Simulation summary

Pd2Au3Ag (C2/m) (+1% biaxial strain in the (001) plane) was studied in SevenNet-l3i5 (machine-learned potential), where its mean atomic volume equals 17.3 A^3/atom.
InGaAlP3 (Cm) (at 4 GPa) was studied in PBEsol+D3(BJ) (remark: doubtful), where its average electron effective mass equals 0.33 m_e.
WMoO6 (C2/m) was studied in SCAN, where its ΔHf equals -2.13 eV/atom.
NaLiNbO2 (Cm) was studied in PBE, where its mean Nb-site bond distance (CN = 6) equals 2.211 Å.
Within r2SCAN, Zr2HfO6 (P-3m1) (on the lattice of Zr2TiO6) is found to have an average electron effective mass of 0.87 m_e.
Within GFN1-xTB (tight binding), SiC (Pmm2) (+1.2% biaxial strain in the (010) plane) is found to have a mean atomic volume of 11.5 A^3/atom. As measured, unstrained SiC (R3m) has a volume of 10.35 Å³/atom (diffraction).
cubic strontium titanium oxide was studied in PBEsol (remark: without LO-TO splitting), where its highest optical phonon frequency at Γ equals 536 cm-1. Experimentally, it has a highest zone-centre phonon of 546.1 cm⁻¹ (cubic perovskite, single crystal, 300 K, FTIR reflectivity).
Within PBE, FeNi5 (P-3m1) (-2.4% uniaxial strain along [0001]) is found to have a net magnetic moment μ of 0.94 μ_B/atom.
Within PBEsol, AgBiO2 (P63/mmc) is found to have a theoretical smallest direct gap of 1.587 eV.
CaMnZnF6 (P-31c) was studied in r2SCAN, where its maximum local spin moment equals 4.620 μ_B.
ScYN2 (P4/mmm) was studied in LAK (remark: without LO-TO splitting), where its highest optical phonon frequency at Γ equals 521 cm-1.
indium sesquioxide (In2O3) (R3m) was studied in PBE+D3, where its relative energy E_rel (reference: R-3c structure) equals 71.24 meV/atom.